ordered Sr0.5Ca1.5NF (space group R-3m) was studied in PBEsol, where its average volume per atom equals 16.0 Å3/atom.
Within LDA, CsPbBiI6 (space group P312) (remark: doubtful: it relaxed to a cell whose proportions differ from the given one's by over 8%) is found to have an average volume per atom of 47.2 Å3/atom.
Within PBEsol, Ba2BiSbO6 (space group R-3) is found to have an average volume per atom of 15.6 Å3/atom. When Ba2BiSbO6 (R-3) is measured, the volume is 15.66 Å³/atom (diffraction).
Within PET-MAD-S 1.6 (machine-learned potential), ScZrPSe (space group R3m) is found to have an average volume per atom of 19.8 Å3/atom.
Within PET-MAD-S 1.6 (machine-learned potential), Ga3Al3B2Sb8 (space group R3m) is found to have an average volume per atom of 26.3 Å3/atom.
ordered Sn0.125Ge0.125Si0.75 (space group Pmm2) was studied in PBEsol, where its average volume per atom equals 22.0 Å3/atom.
Within r2SCAN, Zr2Ti2BiSb (space group I4mm) is found to have an average volume per atom of 21.2 Å3/atom.
MgC2 (space group C2/m) was studied in PET-MAD-S 1.6+D3(BJ) (machine-learned potential), where its average volume per atom equals 12.0 Å3/atom.